DFT results

Within r²SCAN, Ga substituting for Si in BaSi2 (P4332) (12.5% Ga) is found to have a unit-cell edge length a of 6.766 angstrom and a change in average atomic volume of 1.351 %. ZnO2 (Pa-3) was studied in HSE06, where its V/N equals 9.8 A^3/atom. Within r²SCAN+D3(BJ), a Nb substitutional on Hf in Hf$_2$TiGeO$_8$ (#10) (1 in 4) is found to have a maximum spin magnetic moment on a single atom of 0.336 μB. Within SevenNet-0 (machine-learned potential), the (100) NaAuO$_2$ surface (#63) (5.4 Å film) is found to have a surface energy of 0.19 J/m^2. Within PBEsol, Rh2Si (Pnma) is found to have a calculated VBM–CBM gap of 0.00 eV. A Bi substitutional on Ge (site 1 of 5) in Sn$_3$Si$_3$CGe$_5$ (#8) (1 in 15) was studied in PBEsol, where its near-Fermi-level density of states (DOS, window half-width ≈ 0.4 eV) equals 0.155 states/eV per atom. Within PBEsol, the (100) surface of TiVW (P4/nmm) (6.2 Å film) is found to have a surface energy of 2.84 J/m^2. Within optB88-vdW, Zr$_4$CN (#109) is found to have a near-Fermi-level density of states (DOS, window half-width ≈ 0.4 eV) of 0.626 states/eV per atom. the (110) ordered Ta$_{0.2}$Nb$_{0.8}$Mo surface (#123) (4.5 Å film) was studied in r²SCAN, where its average nearest-neighbor distance ⟨d$_{NN}$⟩ equals 2.639 angstrom, its vertical distance between the film's topmost and bottommost nuclei equals 2.132 angstrom and its smallest interatomic separation equals 2.635 angstrom. Within PBEsol, the (110) surface of Y8Ag2Ga (C2/m) (9.8 Å film) is found to have a surface energy of 1.26 J/m^2. MoP (#109) was studied in r²SCAN, where its V/N equals 14.4 A^3/atom. Measurements on MoP (P-6m2) find a volume of 14.35 Å³/atom (diffraction). Mg3Ru (I4/mmm) was studied in r²SCAN, where its V/N equals 17.2 A^3/atom.